Calculated properties

Q: What does r2SCAN give for the (0001) surface of hexagonal Pd-Ni compound Pd₃Ni (space group No. 194) (6.6 Å film)?
A: The total magnetic moment per atom is 0.49 μB/atom.

Task: estimate the LDA result for the (10-11) surface of YMn6Ge6 (space group P6/mmm) (7.7 Å film).
Answer: total magnetic moment per atom 1.35 μB/atom

Q: What does HSE06 give for tetragonal EuOBr (space group No. 129)?
A: The total magnetic moment per atom is 2.00 μB/atom.

Task: estimate the HSE06 result for the (001) surface of cubic magnesium vanadium sulfide MgV₄S₈ (space group No. 216) (14.6 Å film).
Answer: total magnetic moment per atom 0.46 μB/atom

Q: What does r2SCAN-L give for monoclinic niobium chromium selenide NbCr₂Se₆ (space group No. 12)?
A: The total magnetic moment per atom is 0.58 μB/atom.

Task: estimate the r2SCAN result for the (001) surface of cubic cerium antimonide CeSb (space group No. 225) (9.4 Å film).
Answer: total magnetic moment per atom 0.50 μB/atom

Q: What does PBEsol give for the (112̄0) surface of rhombohedral Pt-Ni compound PtNi₃ (space group No. 166) (3.9 Å film)?
A: The total magnetic moment per atom is 0.69 μB/atom.

Q: What does r2SCAN+D3(BJ) give for VPt3S3Se5 (space group Cm)?
A: The total magnetic moment per atom is 0.10 μB/atom.

Task: estimate the rMS-RPBEl result for the (111) surface of cubic Fe (space group No. 225) (7.9 Å film) (remark: doubtful).
Answer: total magnetic moment per atom 2.81 μB/atom

Q: What does HSE06 give for a 2D slab of monoclinic titanium manganese selenide TiMnSe₄ (space group No. 12) (1 layer)?
A: The total magnetic moment per atom is 0.53 μB/atom.

Q: What does LDA+SOC give for the (112̄0) surface of rhombohedral lanthanum iron oxide LaFeO₃ (space group No. 167) (5.4 Å film)?
A: The total magnetic moment per atom is 0.70 μB/atom.

Task: estimate the HSE06 result for the (100) surface of monoclinic Ti-Pt-Zn compound Ti₂Pt₃Zn (space group No. 12) (4.1 Å film).
Answer: total magnetic moment per atom 0.03 μB/atom

Task: estimate the PBEsol+SOC result for cubic Gd-Ni-In compound GdNi₄In (space group No. 216).
Answer: total magnetic moment per atom 1.15 μB/atom
In experiments on GdNi4In (F-43m), the saturation moment per atom is 1.15 μB (powder, 2 K, SQUID magnetometry).

Task: estimate the HSE06 result for trigonal Li-Ce-Bi compound Li₃CeBi₂ (space group No. 164).
Answer: total magnetic moment per atom 0.17 μB/atom

Task: estimate the PBEsol result for the (101̄0) surface of trigonal gadolinium lanthanum oxide GdLa₂O₃ (space group No. 164) (9.2 Å film).
Answer: total magnetic moment per atom 1.19 μB/atom

Task: estimate the HSE06 result for a thin (0001)-oriented layer of barium nickel fluoride Ba₂NiF₆ (about 9 Å thick (on the ordered crystal's own axes), with Sr for the outermost Ba).
Answer: total magnetic moment per atom 0.22 μB/atom

Q: What does HSE06 give for the (112̄0) surface of trigonal Ir-Rh-Co compound Ir₂RhCo₃ (space group No. 156) (3.9 Å film)?
A: The total magnetic moment per atom is 1.25 μB/atom.

Q: What does PBEsol give for a thin (001)-oriented layer of zirconium manganese germanide ZrMnGe (about 14 Å thick (on the ordered crystal's own axes), with Ta for the outermost Zr)?
A: The total magnetic moment per atom is 0.07 μB/atom.

Task: estimate the PBEsol+SOC result for the (100) surface of Ni3In (space group I4/mmm) (3.8 Å film).
Answer: total magnetic moment per atom 0.27 μB/atom

Q: What does PBEsol give for the (110) surface of VCrFeSi (space group F-43m) (8.0 Å film)?
A: The total magnetic moment per atom is 0.45 μB/atom.

Q: What does r2SCAN give for the (100) surface of tetragonal Rh-Ni compound Rh₃Ni (space group No. 139) (7.4 Å film)?
A: The total magnetic moment per atom is 0.71 μB/atom.

Q: What does r2SCAN give for a thin (100)-oriented layer of Ni-Au-Zn compound Ni₂AuZn (about 8 Å thick (on the ordered crystal's own axes), with Pt for the outermost Au)?
A: The total magnetic moment per atom is 0.25 μB/atom.

Task: estimate the r2SCAN+rVV10 result for monoclinic titanium manganese selenide Ti₂MnSe₆ (space group No. 12).
Answer: total magnetic moment per atom 0.34 μB/atom

Q: What does r2SCAN give for the (100) surface of Zn2Cr3O8 (space group C2/m) (14.2 Å film)?
A: The total magnetic moment per atom is 0.46 μB/atom.

Q: What does HISS give for tetragonal Cr-Al compound CrAl₂ (space group No. 141)?
A: The total magnetic moment per atom is 1.17 μB/atom.

Q: What does r2SCAN give for rhombohedral Mo₄CoGaSe₂S₆ (space group No. 160)?
A: The total magnetic moment per atom is 0.14 μB/atom.

Q: What does PBEsol+U give for trirutile Ta₂VO₆ (remark: not the ground state)?
A: The total magnetic moment per atom is 0.33 μB/atom.

Task: estimate the AM05 result for monoclinic Mn-Au-Cu compound MnAu₈Cu₂ (space group No. 12).
Answer: total magnetic moment per atom 0.38 μB/atom

Q: What does r2SCAN give for the (100) surface of orthorhombic calcium nickel oxide CaNi₂O₅ (space group No. 59) (5.4 Å film)?
A: The total magnetic moment per atom is 0.25 μB/atom.

Q: What does HSEsol give for the (101) surface of tetragonal strontium manganese antimonide SrMnSb₂ (space group No. 129) (4.1 Å film) (remark: not the ground state)?
A: The total magnetic moment per atom is 1.22 μB/atom.

Q: What does OFR2 give for CrRh3 (space group Pm-3m)?
A: The total magnetic moment per atom is 0.34 μB/atom.

Task: estimate the r2SCAN result for LaCe3Ni4Bi4 (space group P-43m).
Answer: total magnetic moment per atom 0.22 μB/atom